Simulation summary

At the HSE06 level, Hg4ZnS3Se2 [R3m] (on the lattice of Cd4ZnS3Se2) shows a computed electronic band gap of 0.34 eV. At the r2SCAN+D3(BJ)-ATM level, hafnium digermanide [Cmcm, no. 63] (+1.5% biaxial strain in the (001) plane) shows a cell volume per atom of 17.9 Å³/atom. Measurements on unstrained HfGe2 (Cmcm) find a volume of 18.03 Å³/atom (diffraction). According to r2SCAN, Be2CuInTe4 [I-42m] has a lowest zone-center optical phonon frequency (negative if imaginary) of 71.70 1/cm, a mean electronic dielectric constant ε∞ of 8.617 and an orientationally averaged refractive index in the long-wavelength limit of 2.936. At the EAM (force field) level, W₅Mo₄ [C2/m, no. 12] shows a lowest zone-center optical phonon frequency (negative if imaginary) of 91.44 1/cm. At the mBJ level, GaAl2NP2 [P3m1] (+0.5% biaxial strain in the (0001) plane) shows a computed electronic band gap of 0.96 eV. According to optB86b-vdW, Heusler Co₂MnGa has a DOS within ~0.2 eV of EF of 0.578 states/eV per atom, a mean magnitude of the group velocity on the Fermi surface of 1.852 10⁵ m/s, a spin polarization near the Fermi level of 74.08 % and a largest atomic spin magnetic moment of 2.684 μ_B. As measured, it has an ordered moment of 3 μB (L21, for Mn). According to MACE-MPA-0 (machine-learned potential), ZnCd₄SSeTe₃ [Cm, no. 8] has a B0 of 39 GPa. At the r2SCAN+D3(BJ)-ATM level, Hf₃PtZn₂ [P3̄m1, no. 164] shows a cell volume per atom of 17.8 Å³/atom.